Simulation summary

GGA-PBEsol predicts that PbO (space group Fm-3m) has a density of 10.68 g/cm³, a mean distance to the nearest neighbour of 2.589 Å, a lattice constant a of 5.178 Å and a mean distance from the Pb site to its 6 nearest neighbours of 2.589 Å. In the lab, PbO (phase not stated) shows a density of 9.53 g/cm³ (specific gravity; yellow lead oxide, sold as litharge).
GGA-PBEsol gives Ta3NbN4O4 (space group Cm) (+2% biaxial strain in the (001) plane) a volume of 13.8 Å³/atom.
GGA-PBEsol gives MgZnO2 (space group I41/amd) a lattice constant a of 4.234 Å, a lattice constant c of 8.506 Å, a density of 5.300 g/cm³ and a mean distance to the nearest neighbour of 2.101 Å.
GFN1-xTB (tight binding) predicts that GeSi9 (space group R3m) has a lowest optical phonon at the zone centre (negative if imaginary) of 60.67 cm⁻¹.
SevenNet-l3i5+D3(BJ) (machine-learned potential) predicts that MgTaNbO6 (space group P-421m) (+3% biaxial strain in the (100) plane) has an energy relative to the unstrained cell of 16.16 meV/atom and a mean in-plane stress, positive in tension of 7.473 GPa.
SCAN predicts that LaScO3 (space group P3m1) has a computed band gap of 3.03 eV. When LaScO3 (Pnma) is measured, the band gap is 6.0 eV (onset of optical conductivity).
GGA-PBEsol predicts that SrCaGaTaO6 (space group I-4, tetragonal) (+2.4% biaxial strain in the (001) plane) has a computed band gap of 4.15 eV.
r²SCAN gives diamond-cubic Ge (space group Fd-3m) a volume of 22.9 Å³/atom. Measurements on Ge (Fd-3m) find a volume of 22.63 Å³/atom (298 K, diffraction).
r²SCAN gives an isolated sheet of Zn3NiBr8 a net magnetic moment of 0.17 μB/atom.
DFT-LDA gives Al3PAs2 (space group I-4m2, tetragonal) a hole mass (harmonic mean over directions) of 0.270 m_e, a shear modulus (Hill average) of 42.82 GPa, a Young's modulus (Hill average) of 109.0 GPa, an elastic constant C11 of 146.1 GPa and an elastic constant C12 of 33.51 GPa.
DFT-LDA predicts that PdAu4Cu3Sn4 (space group C2/m, monoclinic) (at 3 GPa) has a volume of 17.0 Å³/atom.
optB88-vdW predicts that FeCo6Pt7 (space group P4/mmm, tetragonal) has a density of states within about 0.4 eV of the Fermi level of 1.194 states/eV per atom, a spin polarisation near the Fermi level of -59.22 % and a largest spin moment on one atom of 2.915 μB.
GGA-PBE predicts that ZrGeSi4N8 (space group Pm, monoclinic) (+1% uniaxial strain along [001]) has a lattice constant a of 7.921 Å, a lattice constant b of 3.029 Å, a lattice constant c of 8.038 Å, a density of 3.813 g/cm³, a mean distance to the nearest neighbour of 1.775 Å and a shortest distance from Ge to its first shell of neighbours of 1.884 Å.
LDA (VWN) gives Co2Cu (space group I4/mcm) a density of states within about 0.2 eV of the Fermi level of 1.155 states/eV per atom, a spin polarisation near the Fermi level of -70.98 % and a largest spin moment on one atom of 1.634 μB.
WC gives PtFe3 (space group P4/mmm, tetragonal) a net magnetic moment of 2.12 μB/atom. As measured, PtFe3 (Cu3Au (L1_2) type, ordered, Pm-3m) has a saturation moment per atom of 2.2 μB (extrapolated to 0 K, magnetization).
DFT-LDA predicts that SnGe3O8 (space group C2/m) (+1% uniaxial strain along [001], other dimensions held) has a mean distance to the nearest neighbour of 1.898 Å, a shortest distance from Sn to its first shell of neighbours of 2.014 Å and a longest distance from Sn to its first shell of neighbours of 2.035 Å.